First-principles data

With PET-OMat-S (machine-learned potential), we obtain for rhombohedral CoTi<sub>3</sub>S<sub>6</sub> (R-3) a cell volume per atom of 17 Å³/atom.
With r2SCAN+rVV10, we obtain for cubic CdMo<sub>3</sub> (Pm-3n) a cell volume per atom of 16 Å³/atom.
With mBEEF, we obtain for grumiplucite (HgBi2S4) (C2/m) (remark: doubtful: it includes the strain energy of another functional's geometry) an enthalpy of formation of -0.3 eV per atom.
With PBEsol, we obtain for a 2D sheet of ReMoSe<sub>4</sub> (uniaxially strained by -0.5% along a shortest lattice vector) a D(E) averaged from about 0.2 eV below to about 0.2 eV above E<sub>F</sub> of 0.409 states/eV per atom, an energy difference ΔE with respect to the unstrained lattice of 0.224 meV atom⁻¹ and a σ<sub>2D</sub> (uniaxial, tensile positive) of -0.523 N/m.
Calculations on orthorhombic GaTi<sub>5</sub> (Cmmm) (in the unit cell of Ti<sub>5</sub>Sn) with r2SCAN yield a D(E) averaged from about 0.2 eV below to about 0.2 eV above E<sub>F</sub> of 1.308 states/eV per atom, a Voigt–Reuss–Hill shear modulus of 27.42 GPa, a VRH-averaged elastic modulus E of 74.43 GPa, a Poisson's ratio (Hill) of 0.357, an aggregate compressional wave velocity V<sub>P</sub> of 5.066 km s⁻¹ and a speed of sound (shear waves, polycrystal) of 2.388 km s⁻¹.
With PBEsol, we obtain for orthorhombic Mo<sub>2</sub>Ti<sub>2</sub>CN (Imm2) a cell volume per atom of 12 Å³/atom.
With HSE06, we obtain for tetragonal Au<sub>4</sub>Ti (I4/m) (+3% strain along [110], no Poisson relaxation) a theoretical band gap of 0.0 eV.
With r2SCAN0, we obtain for trigonal AlSiO<sub>3</sub> (P-31m) (biaxially strained by +0.5% in the (0001) plane) a theoretical band gap of 7.9 eV.
Calculations on hexagonal Hg<sub>3</sub>S<sub>2</sub>Se (P6<sub>3</sub>mc) (biaxially strained by +3% in the (0001) plane) with rSCAN yield a theoretical band gap of 0.0 eV.
With LDA (VWN), we obtain for cubic Cu<sub>3</sub>V (Pm-3m) a D(E) averaged from about 0.2 eV below to about 0.2 eV above E<sub>F</sub> of 0.742 states/eV per atom, a mean Fermi speed of 3.277 10⁵ m/s, a DOS spin polarization near E<sub>F</sub> of -11.83 % and a highest spin moment of any atom of 1.921 μB.
Calculations on tetragonal PdTa<sub>2</sub>Sb<sub>3</sub> (P-4m2) with r2SCAN yield a C<sub>33</sub> of 243.3 GPa, a C<sub>44</sub> of 55.42 GPa, a Poisson's ratio (Hill) of 0.313, an aggregate compressional wave velocity V<sub>P</sub> of 4.420 km s⁻¹, a speed of sound (shear waves, polycrystal) of 2.304 km s⁻¹ and a Θ<sub>D</sub> (elastic) of 281.0 K.
Calculations on monoclinic BiScNa<sub>2</sub>Se<sub>2</sub>S<sub>2</sub> (P2/m) (+1.5% (001) biaxial strain, out-of-plane dimension fixed) with vdW-DF-cx (remark: doubtful) yield an electron effective mass of 0.81 m_0.
When unstrained TiPt8 (I4/mmm) is measured, the volume is 14.96 Å³/atom (diffraction). Calculations on TiPt8 (I4/mmm) (+1% uniaxial strain along [001]) with PET-OMat-S (machine-learned potential) yield a cell volume per atom of 15 Å³/atom.
Calculations on rhombohedral NbSi<sub>4</sub>C<sub>5</sub> (R3m) with GFN1-xTB (tight binding) yield a D(E) averaged from about 0.2 eV below to about 0.2 eV above E<sub>F</sub> of 0.486 states/eV per atom.
Calculations on monoclinic Al<sub>4</sub>Ir<sub>6</sub>Rh<sub>3</sub>Ag<sub>3</sub> (Cm) (in the unit cell of Ag<sub>3</sub>Rh<sub>3</sub>Co<sub>6</sub>Al<sub>4</sub>) with r2SCAN yield a D(E) averaged from about 0.4 eV below to about 0.4 eV above E<sub>F</sub> of 0.738 states/eV per atom.
With r2SCAN, we obtain for rhombohedral Nb<sub>5</sub>TaC<sub>6</sub> (R32) a unit cell dimension a of 6.406 Å, a cell length c of 13.32 Å, a density ρ of 7.553 g/cm³, a ⟨d<sub>NN</sub>⟩ of 2.132 Å, a minimum first-shell distance around C of 2.126 Å and a distance from carbon to the furthest atom in its first coordination sphere of 2.226 Å.
With HSE06, we obtain for cubic Cu<sub>2</sub>TlRbH<sub>4</sub> (F-43m) (in the unit cell of RbKCu<sub>2</sub>H<sub>4</sub>) a theoretical band gap of 2.3 eV.
Calculations on Sc2Pt2Al (Immm) (on the lattice of Sc2Co2Al) with PBEsol yield a K<sub>0</sub> of 256 GPa.
Calculations on tetragonal Hf<sub>2</sub>GaRbO<sub>6</sub> (P4/mmm) (biaxially strained by +1.5% in the (110) plane) with r2SCAN (remark: doubtful) yield an orientationally averaged effective hole mass (harmonic average) of 1.881 m_0.
With PBEsol, we obtain for tetragonal W<sub>8</sub>Nb (I4/mmm) a D(E) averaged from about 0.2 eV below to about 0.2 eV above E<sub>F</sub> of 0.406 states/eV per atom.
With RS-DDH, we obtain for monoclinic C<sub>6</sub>H<sub>10</sub>S<sub>6</sub> (C2) (under an applied pressure of 6 GPa) a theoretical band gap of 2.7 eV.
With SevenNet-0 (machine-learned potential), we obtain for orthorhombic ZnAu<sub>3</sub>La<sub>4</sub> (Pmm2) a K<sub>0</sub> of 56 GPa.
With PBEsol+SOC, we obtain for hexagonal Fe<sub>6</sub>BSi<sub>2</sub> (P-62m) a magnetization M of 1.4 μB/atom.
With rev-vdW-DF2, we obtain for triclinic SeS (P1) (biaxially strained by +2% in the (001) plane) (remark: doubtful: it relaxed to a cell whose proportions differ from the given one's by over 8%) a cell volume per atom of 25 Å³/atom.
Calculations on rhombohedral TiCaH<sub>4</sub> (R-3m) (in the unit cell of SrTiH<sub>4</sub>) with MACE-MPA-0 (machine-learned potential) yield a K<sub>0</sub> of 38 GPa.
Experiment gives ZnTe (F-43m) a Debye temperature of 225.3 K (from elastic constants, ultrasonic elastic constants at low temperature). With HSE06, we obtain for ZnTe (R3m) a Θ<sub>D</sub> (elastic) of 225.0 K.
In experiments on unstrained Cl (Cmce), the volume is 29.12 Å³/atom (160 K, diffraction). Calculations on orthorhombic Cl (Cmce) (under uniaxial strain of +2.25% in the [100] direction) with HSE06+D3 yield a cell volume per atom of 32 Å³/atom.
With MACE-MPA-0 (machine-learned potential), we obtain for Pb2BiI (R-3m) (remark: without LO-TO splitting) a highest Γ-point phonon frequency of 76 cm-1.
With r2SCAN, we obtain for tetragonal BiSnGa (I4mm) a D(E) averaged from about 0.2 eV below to about 0.2 eV above E<sub>F</sub> of 0.481 states/eV per atom and a mean Fermi speed of 11.39 10⁵ m/s.
With PET-OMat-S (machine-learned potential), we obtain for orthorhombic PdK<sub>2</sub>Se<sub>2</sub> (Cmc2<sub>1</sub>) a lowest ω<sub>opt</sub>(Γ) (< 0 if imaginary) of 17.55 cm-1.
Calculations on Sn2LaTaO6 (R-3) with HSE06 yield a K<sub>0</sub> of 64 GPa.
With PBEsol, we obtain for tetragonal Nb<sub>5</sub>BaO<sub>8</sub> (P4/m) a cell volume per atom of 13 Å³/atom.